{"formula": "Ag3Mn2Sb3O12", "sg": "R3", "xc": "r²SCAN+U", "volume [Å³ per atom]": 13}
{"formula": "PbK4O3", "sg": "P21, #4", "xc": "DFT (PBEsol)", "volume [Å³ per atom]": 23, "expt.": "PbK4O3 (Pbca): volume = 21.81 Å³/atom (diffraction)"}
{"formula": "TiF2", "sg": "Fm-3m, #225", "xc": "HSE06 hybrid DFT", "energy of formation [eV per atom]": -3.2}
{"formula": "tetragonal BiOI", "sg": "P4/nmm", "xc": "HSE06+D3", "volume [Å³ per atom]": 23, "expt.": "volume = 24.16 Å³/atom (diffraction)"}
{"formula": "AlZn2LiS4", "sg": "Pmn21, #31", "xc": "G0W0@r²SCAN (with r²SCAN's spin-orbit coupling added)", "theoretical least direct gap by G0W0 with spin-orbit coupling [eV]": 4.75, "theoretical excess of the least direct gap over the band gap by G0W0 with spin-orbit coupling [eV]": 0.00}
{"formula": "CaNi5", "sg": "P6/mmm", "xc": "DFT (PBE)", "volume [Å³ per atom]": 14}
{"formula": "MnLi4Cl5", "sg": "P4/nmm, #129", "xc": "r²SCAN+U+rVV10", "energy of formation [eV per atom]": -1.8}
{"formula": "K2PtS2", "sg": "Immm", "xc": "HSEsol", "volume [Å³ per atom]": 24, "expt.": "volume = 23.82 Å³/atom (diffraction)"}
{"formula": "MnKCl3", "sg": "P63/mmc, #194", "xc": "r²SCAN+U+rVV10", "volume [Å³ per atom]": 25}
{"formula": "MgBe2N2", "sg": "P-3m1", "xc": "HSE06 hybrid DFT", "volume [Å³ per atom]": 8, "expt.": "volume = 7.70 Å³/atom (diffraction)"}
{"formula": "SrLu2O4", "sg": "Pnma", "xc": "r²SCANh", "net moment [μB per atom]": 0.0}
{"formula": "BaNaN", "sg": "P4/mmm, #123", "xc": "r2SCAN meta-GGA", "remark": "the magnetic order is undecided", "largest atomic moment [μB]": 0.45, "magnetisation [T]": 0.00, "size of the spin polarisation at Fermi level [%]": 0.0, "lead of parallel spins over the best other order [meV per magnetic atom]": -1.6}
{"formula": "ZnRaTe2", "sg": "Cmc21, #36", "xc": "r2SCAN meta-GGA", "density [g/cm³]": 6.24, "energy above competing phases [meV/atom]": 63, "cohesive energy [eV/atom]": 3.09}
{"formula": "CdCu2SiS4", "sg": "I-42m, #121", "xc": "DD-r²SCANH with spin-orbit coupling", "excess of the least direct gap over the band gap by DD-r2SCANH [eV]": 0.00}
{"formula": "BaP4", "sg": "I-4m2", "xc": "r²SCAN+rVV10", "volume [Å³ per atom]": 26}
{"formula": "Mn2CaSb2", "sg": "P42mc, #105", "xc": "a study of an altermagnet's splitting in HSE06 (with r²SCAN's k-mesh correction)", "remark": "from a coarse k-mesh", "mean altermagnetic splitting in HSE06 [eV]": 0.096}